Sr2ZnTeO6 (C2/m): theory against experiment

### Band gap
| source | value | notes |
|---|---|---|
| DD-r2SCANH with spin-orbit coupling | 4.69 eV | calculated |
| DFT-r2SCAN | 2.42 eV | calculated |
| BLYP | 1.73 eV | calculated |
| DFT-PBEsol | 1.68 eV | calculated |
| r2SCAN+D4 | 2.48 eV | calculated |
| PBE0@PBE | 3.95 eV | calculated |
| DFT-HSE06 | 3.51 eV | calculated |
| G0W0 with spin-orbit coupling | 4.11 eV | calculated |
| PBE+D3 | 1.53 eV | calculated |
| HSE06@PBE | 3.22 eV | calculated |
| GW (G0W0@r2SCAN) | 4.11 eV | calculated |
| SG4 | 1.73 eV | calculated |
| DFT-PBE | 1.53 eV | calculated |
| r2SCAN+rVV10 | 2.47 eV | calculated |
| measured | 4.14 eV | powder, 298 K, diffuse reflectance |

### Static dielectric constant
| source | value | notes |
|---|---|---|
| DFT-r2SCAN | 16.9 | calculated |
| DFT-PBEsol | 18.49 | calculated |
| r2SCAN+D4 | 16.36 | calculated |
| measured | 14.1 | powder |